Simulation summary

When rhombohedral BaPoO3 (space group R-3c) is calculated with r2SCAN, the crystal density is 7.72 g/cm3, the cohesive energy per atom is 4.50 eV per atom and the DOS(E_F) is 0.001 per eV per atom.
When Ce3AcTe2F8 (space group P3m1) is calculated with r²SCAN+U, the ΔE_f is -3.9 eV per atom.
We ran r2SCAN on HBO2 (space group Pna21) and found that its ΔE_f is -2.0 eV per atom. Measurements on HBO2 (phase not stated) find a formation enthalpy of -794.25 kJ/mol (298.15 K).
We ran r2SCAN on tetragonal RbPd2Sb2 (space group I4/mmm) and found that its V/N is 28 Å³ per atom.
When trigonal Rb2PtC2 (space group P-3m1) is calculated with PBEsol, at 300 K with vibrations, the PBEsol volume at 300 K including vibrational effects is 26.22 Å³ per atom. As measured, it has a volume of 26.08 Å³/atom (diffraction).
When monoclinic Li3BN2 (space group C2/m) is calculated with r2SCAN, the magnetization M is 0.0 Bohr magnetons per atom.
When CaScNTe (space group P4/nmm) is calculated with HSE06, the magnetization M is 0.0 Bohr magnetons per atom.
When orthorhombic Cs2AgF4 (space group Cmce) (bands: r2scan) is calculated with r2SCAN, the frontier d-band width is 0.43 eV, the dominant hopping parameter t for the frontier d bands is 0.066 eV, the dimensionality of the strong-hopping network is 1 and the spread in frontier d-orbital energies ε_d is 0.00 eV.